DFT results

cubic BaZrO3 (space group Pm-3m) was studied in PBEsol0, where its theoretical widest gap near the Fermi level equals 5.446 eV and its theoretical gap between filled and empty levels equals 5.446 eV. When it is measured, the optical gap is 4.76 eV (assuming an indirect gap, at an unstated temperature, from a Tauc plot of transmission, on a single crystal).
Within MACE-MPA-0 (machine-learned potential), Cr substituting for Al (Cr_Al) (next to 9 Al and 3 Mn) in gamma2-Mn₅Al₈ (space group R3m, rhombohedral) (1 in 16) is found to have a substitution energy of -0.65 eV.
Within MS-B86bl, Ag3SF2 (space group Immm) is found to have a density of states within about 0.2 eV of the Fermi level of 0.295 states/eV per atom.
A neutral As vacancy in B5N3PAs (space group Imm2) (50-atom cell) was studied in HSE06, where its theoretical widest gap near the Fermi level equals 2.005 eV and its theoretical gap between filled and empty levels equals 0.000 eV.
monoclinic HfMoO₅ (space group C2/c, monoclinic) was studied in r²SCAN, where its volume equals 16.2 Å³/atom.
Within HSE06, monoclinic BeZn₂TeSe₂ (space group Cm, monoclinic) is found to have a formation energy of -0.73 eV/atom.
cubic V₆CoRh (space group Pm3̄, cubic) was studied in PBEsol, where its Poisson's ratio (Hill average) equals 0.287, its longitudinal speed of sound in a polycrystal equals 7.097 km/s, its transverse speed of sound in a polycrystal equals 3.877 km/s and its elastic Debye temperature equals 552.6 K.
The (100) surface of LaAg2Al2 (space group I4/mmm) (4.5 Å film) was studied in r2SCAN+D4, where its work function equals 3.86 eV.
Within PBEsol, tetragonal Co₃CuAl₂(110) surface (space group P4mm, tetragonal) (7.9 Å film) is found to have a magnetic moment of 0.56 μB/atom.
Within HSE12s, orthorhombic HfAs(001) surface (space group Cmcm, orthorhombic) (10.9 Å film) is found to have a theoretical band gap of 0.00 eV.
O substituting for N (O_N) (site 7 of 7) in rhombohedral Ga₃AlB₃N₇ (space group R3m, rhombohedral) (14.3% O) was studied in HSE06, where its theoretical gap between filled and empty levels equals 0.655 eV, its net spin moment of the cell equals 1 μB and its largest spin moment on one atom equals 0.116 μB.
A neutral Sr vacancy (16-fold site) in SrPd2Ga (space group R-3m) (48-atom cell) was studied in r²SCAN, where its mean outward shift of the defect site's first shell of neighbours equals -0.071 Å and its largest shift of a host atom equals 1.196 Å.
tetragonal TiIr₂Cu (space group P4/mmm, tetragonal) was studied in PBEsol, where its density of states within about 0.4 eV of the Fermi level equals 0.715 states/eV per atom.
Within PBEsol, a neutral In vacancy defect (Vac_In) in tetragonal Ti₃Cu₄In (space group P4/mmm, tetragonal) (32-atom cell) is found to have a density of states within about 0.4 eV of the Fermi level of 0.941 states/eV per atom, a spin polarisation near the Fermi level of 5.94 %, a net spin moment of the cell of 6.566 μB and a largest spin moment on one atom of 0.660 μB.
Within optB88-vdW, a two-dimensional structure of triclinic ordered ReS₀.₅Se₁.₅ (space group P1̄, triclinic) (2 layers) is found to have an electron affinity of 4.14 eV.
Within PET-OMat-S (machine-learned potential), Rh substituting for Ru (Rh_Ru) in cubic ruthenium(IV) oxide (RuO₂) (space group Pa3̄, cubic) (1 in 8) is found to have a substitution energy of 0.46 eV.
Within HSE06, tetragonal ordered Mg₀.₅Zn₀.₅Hf₂(101) surface (space group P4/mmm, tetragonal) (12.2 Å film) is found to have a density of states within about 0.2 eV of the Fermi level of 0.558 states/eV per atom.
Within MACE-MPA-0 (machine-learned potential), Br substituting for O (Br_O) (next to 1 Sn) in K2NiF4-type barium orthostannate (1 in 20) is found to have a substitution energy of 2.24 eV.
Mg2Cd3S4Se (space group R3m) was studied in r²SCAN, where its theoretical band gap equals 1.66 eV.
Within PBEsol, monoclinic Pd₈AuIn₂(110) surface (space group C2/m, monoclinic) (7.7 Å film) is found to have a work function of 4.72 eV.
Within PET-MAD-S 1.6 (machine-learned potential), orthorhombic ordered Zr₀.₇₅Ti₀.₂₅Se (space group Fdd2, orthorhombic) is found to have a formation energy of -1.38 eV/atom.
The (112̄0) surface plane of hexagonal titanium monoselenide (TiSe) (space group P6̄m2, hexagonal) (10.1 Å film) was studied in r²SCAN, where its work function equals 3.79 eV.
Within BLYP, monoclinic Ba₂SnPb₃Te₆ (space group Cm, monoclinic) (remark: doubtful: it includes the strain energy of another functional's geometry) is found to have a formation energy of -0.94 eV/atom.
Neutral antisite Ge on the Fe sublattice (Ge_Fe) (site 2 of 2) in hexagonal Fe₆AlGe (space group P6̄m2, hexagonal) (24-atom cell) was studied in vdW-DF-cx, where its density of states within about 0.4 eV of the Fermi level equals 0.856 states/eV per atom, its spin polarisation near the Fermi level equals -33.37 %, its net spin moment of the cell equals 35.36 μB and its largest spin moment on one atom equals 2.196 μB.
Within LDA, the (11-20) surface of RhCoPt2 (space group R-3m) (9.4 Å film) (remark: doubtful: it includes the strain energy of another functional's geometry) is found to have a surface energy of 2.92 J/m2.
Within HSE06, monoclinic Sr₄Nb₃SbO₁₄ (space group Cm, monoclinic) (remark: doubtful: it includes the strain energy of another functional's geometry) is found to have an energy of mixing from Sr2Nb2O7 and Sr2Sb2O7 in the Cmc21 structure of -5.693 meV/atom.
Na substituting for Sc (site 1 of 2) in Sc2S3 (space group Fddd) (1 in 16) was studied in r²SCAN, where its substitution energy equals 5.90 eV.
Within HSEsol, rhombohedral YAlCO(112̄0) surface (space group R3̄m, rhombohedral) (6.9 Å film) is found to have an electron affinity of 1.71 eV.
orthorhombic Cu₃AuAg₂In₄Sn₂ (space group Fmm2, orthorhombic) was studied in r²SCAN, where its mean distance from Cu to its 8 nearest neighbours equals 2.699 Å.
Within LDA, Sc2AlN3 (space group C2/m) (remark: doubtful: it includes the strain energy of another functional's geometry) is found to have a formation energy of -2.24 eV/atom.
Pt substituting for Si (Pt_Si) in Mn5Si3-type Y₅Si₃ (1 in 12) was studied in HSE06, where its density of states within about 0.4 eV of the Fermi level equals 0.489 states/eV per atom.
The (11-20) surface of Ge2HfTiO6 (space group R3m) (8.4 Å film) was studied in PBEsol, where its ionization potential equals 4.33 eV.